| Formula | Symmetry | System | expt. | Theory | Remark | Result |
|---|---|---|---|---|---|---|
| NaNiFeF$_{7}$ | C2/c, #15 | - | - | r²SCAN+U | - | spin polarisation of the current along its most favourable direction 0.0 %; maximum altermagnetic splitting ΔE$_{max}$ 0.00 eV; average AM spin splitting 0.000 eV |
| layered LiCoO2 | R-3m | - | bulk modulus = 141 GPa (layered rhombohedral (O3), powder, 300 K, high-pressure synchrotron XRD) | r2SCAN meta-GGA | - | compression modulus 164 GPa |
| PrFe2B6 | Immm | - | - | GGA-PBE | - | average volume per atom 9.2 Å³/atom |
| Ba(N$_{3}$)Cl | P2$_{1}$/m, #11 | - | - | r2SCAN meta-GGA | - | formation energy from the elements -1.08 eV/atom |
| Sc$_{3}$RhO$_{6}$ | R$\bar{3}$, #148 | gap: HSE06, wavelength: 589, thickness: 500 | - | an independent-particle absorption spectrum with spin-orbit coupling (PBE, with HSE06's shift) | - | SOC-corrected Abbe value 28.5 |
| AgS | C2/m, #12 | - | - | r²SCAN+D4 | - | formation energy from the elements -0.04 eV/atom |
| Lu2Ru3Zn | P63/mmc | no spin | - | r2SCAN meta-GGA | - | formation energy from the elements -0.35 eV/atom |
| TbSbS$_{3}$ | Cmc2$_{1}$, #36 | - | - | r2SCAN meta-GGA | - | formation energy from the elements -1.28 eV/atom |
| ordered Rb$_{0.4}$Na$_{1.6}$O | I4/mmm, #139 | - | - | GGA-PBE | - | calculated energy band gap 1.65 eV |
| ordered Na$_{1.5}$Li$_{0.5}$SO$_{4}$ | P$\bar{4}$, #81 | pair: Li Na | - | a learned potential, in random cells that it relaxed and DFT didn't | - | energy of atomic ordering from a machine-learning force field (MLFF) -8 meV/atom |
| Cs$_{2}$CrVF$_{6}$ | C2/m, #12 | - | - | r²SCAN+U | the magnetic order is undecided | magnetic moment 0.10 μB per atom |
| Cr$_{3}$GeN | Pmc2$_{1}$, #26 | - | - | r2SCAN meta-GGA | - | formation energy from the elements -0.29 eV/atom |
| MnFeSiN$_{3}$ | C2, #5 | - | - | r2SCAN meta-GGA | - | theoretical density 4.68 g/cm3; atomization energy per atom 5.21 eV/atom |
| U$_{3}$P$_{3}$S | P2$_{1}$/m, #11 | - | - | r2SCAN meta-GGA | - | average volume per atom 21.9 Å³/atom |
| TbNiGa2 | Cmcm | - | - | GGA-PBE | - | average volume per atom 17.6 Å³/atom |
| BiAuS$_{2}$ | C2/c, #15 | - | - | r²SCAN+rVV10 | - | calculated energy band gap 0.59 eV |
| KTiF$_{4}$ | Cmcm, #63 | - | - | r2SCAN meta-GGA | - | maximum atomic magnetic moment μ$_{max}$ 0.68 μ_B; μ$_{0M}$ 0.00 T; energy by which FM order is favored over the best competing order -27 meV per magnetic atom |
| VAu | P4/mmm, #123 | - | - | GGA-PBE | - | theoretical density 12.88 g/cm3; energy relative to competing phases 93 meV/atom; atomization energy per atom 4.19 eV/atom; density of states at the Fermi level 1.16 per eV per atom |
| Tl$_{5}$YS$_{4}$ | P2/m, #10 | - | - | r²SCAN+rVV10 | - | compression modulus 32 GPa |
| GdCuAl3 | I4mm | - | - | r2SCAN meta-GGA | - | magnetic moment 0.00 μB per atom |
| K$_{2}$LiTlCl$_{6}$ | Fm$\bar{3}$m, #225 | - | - | r2SCAN meta-GGA | - | formation energy from the elements -1.67 eV/atom |
| Li$_{4}$Y$_{3}$Ga$_{4}$ | Immm, #71 | - | - | GGA-PBE | - | average volume per atom 20.1 Å³/atom |
| MgIn$_{2}$SiP$_{4}$ | Pmn2$_{1}$, #31 | start: r²SCAN | - | GW (G₀W₀@r²SCAN) | - | calculated energy band gap 2.59 eV |
| Ar$_{2}$BiMoF$_{6}$ | Fm$\bar{3}$m, #225 | - | - | r²SCAN+U | the magnetic order is undecided | magnetic moment 0.00 μB per atom |